Computed values

scheelite ZrGeO₄, neutral Ge_Zr defect, 24-atom cell by PBE → calculated widest gap near the Fermi level 1.977 eV, calculated gap between filled and empty levels 1.977 eV
CdZn2S3 in P3m1, Cu substituting for Cd (site 2 of 2), 1 in 6 by PBEsol → calculated widest gap near the Fermi level 1.299 eV, calculated gap between filled and empty levels 0.000 eV
MgSiAs₂O₈ in Amm2 by HSE06@PBE → calculated widest gap near the Fermi level 4.158 eV, calculated gap between filled and empty levels 4.158 eV
CsRbH₂ in R-3m, neutral Va_Cs defect, 28-atom cell by WC → calculated widest gap near the Fermi level 2.685 eV, calculated gap between filled and empty levels 0.000 eV
Ge₃Si₃N₈ in P-6, C_N defect (next to 1 Ge and 2 Si), 6.25% C by PBEsol → calculated widest gap near the Fermi level 2.070 eV, calculated gap between filled and empty levels 0.561 eV
TlPbI3 in Cmcm by PBEsol0 → calculated widest gap near the Fermi level 3.571 eV, calculated gap between filled and empty levels 3.571 eV; vs experiment: band gap = 2.3 eV (indirect)
Ge₃N₄ in P31c, neutral Va_Ge defect (site 1 of 2), 28-atom cell by PBEsol → calculated widest gap near the Fermi level 1.062 eV, calculated gap between filled and empty levels 0.000 eV
SiP, sheet by SCAN → calculated widest gap near the Fermi level 2.181 eV, calculated gap between filled and empty levels 2.181 eV
In5GaP6 in Pm, Cd substituting for In (site 1 of 5), 1 in 10 by PBEsol+D3(BJ) → calculated widest gap near the Fermi level 0.844 eV, calculated gap between filled and empty levels 0.000 eV
Al3PAsSb in P3m1 by HSE06 → calculated widest gap near the Fermi level 1.196 eV, calculated gap between filled and empty levels 1.196 eV
6H-PbI₂, S_I defect (site 3 of 6), 1 in 24 by HSE06 → calculated widest gap near the Fermi level 2.691 eV, calculated gap between filled and empty levels 0.000 eV, net spin moment of the cell 1 μB, largest spin moment on one atom 0.235 μB; vs experiment: undoped PbI2 (P-3m1): band gap = 2.3 eV
Hf₂ZrTiO₈ in Pmm2 by AM05 → calculated widest gap near the Fermi level 2.146 eV, calculated gap between filled and empty levels 2.146 eV
PbFI, Bi_Pb defect in a sheet, under +1.5% of biaxial strain in its plane, 1 in 8 by HSE06 (remark: doubtful) → calculated widest gap near the Fermi level 1.722 eV
MgZn₂O₃ in P3m1 by HSEsol → calculated widest gap near the Fermi level 2.850 eV, calculated gap between filled and empty levels 2.850 eV; vs experiment: MgZn2O3 (alloy, P63mc): band gap = 3.99 eV (film, optical transmission)
GaS, neutral S_Ga defect in a sheet, 36-atom cell by PBE → calculated widest gap near the Fermi level 1.378 eV, calculated gap between filled and empty levels 0.152 eV
MgZnO₂ in R-3m, under -1.5% of biaxial strain in the (0001) plane ({111} on the underlying cubic axes) by PBEsol → calculated widest gap near the Fermi level 2.673 eV, calculated gap between filled and empty levels 2.673 eV; vs experiment: MgZnO2 (alloy, P63mc): band gap = 4.5 eV (film)
2H-MoS2 in P63/mmc, under +1% of biaxial strain in the (0001) plane by PBEsol → calculated widest gap near the Fermi level 0.696 eV, calculated gap between filled and empty levels 0.696 eV
Sc2AlGaN4 in P4/mmm by PBE0 → calculated widest gap near the Fermi level 1.994 eV, calculated gap between filled and empty levels 1.994 eV
GeSSe, 2D sheet by HSE06 → calculated widest gap near the Fermi level 0.785 eV, calculated gap between filled and empty levels 0.785 eV
MgZn₃O₄ in P3m1, neutral Va_O defect (site 3 of 4), 32-atom cell by HSE06@PBE → calculated widest gap near the Fermi level 1.857 eV, calculated gap between filled and empty levels 1.857 eV; vs experiment: Mg0.25Zn0.75O (alloy, wurtzite, P63mc): band gap = 3.8 eV (film, 300 K, optical absorption)
cubic SrTiO₃ in Pm-3m by PBE → calculated widest gap near the Fermi level 1.890 eV, calculated gap between filled and empty levels 1.890 eV; vs experiment: band gap = 3.25 eV (perovskite, ellipsometry)
HfTi₃O₈ in Immm, Bi_Ti defect (site 2 of 2), 1 in 9 by PW91 → calculated widest gap near the Fermi level 0.617 eV, calculated gap between filled and empty levels 0.000 eV
AlNbO₄ in Pbcn, Hg_Al defect, 1 in 8 by r²SCAN → calculated widest gap near the Fermi level 2.445 eV, calculated gap between filled and empty levels 0.000 eV
Y₂ScAlN₄ in R-3m, Si_N defect (next to 3 Al and 3 Y), 1 in 16 by PBE → calculated widest gap near the Fermi level 0.495 eV, calculated gap between filled and empty levels 0.000 eV